[GFN1-xTB (tight binding)] pilsenite (Bi₄Te₃) (space group R3̄m), -1.5% biaxial strain parallel to (0001): V/N = 31 Å³/atom; vs expt.: unstrained Bi4Te3 (R-3m): volume 34.22 Å³/atom (diffraction)
[MACE-MPA-0+D3(BJ) (machine-learned potential)] tetragonal BaPbZrHfO₆ (space group I4̄): V/N = 15 Å³/atom
[PBEsol] CdHgSTe (space group P3m1): V/N = 29 Å³/atom
[MACE-MPA-0 (machine-learned potential)] TiMoN2 (space group P-6m2): V/N = 11 Å³/atom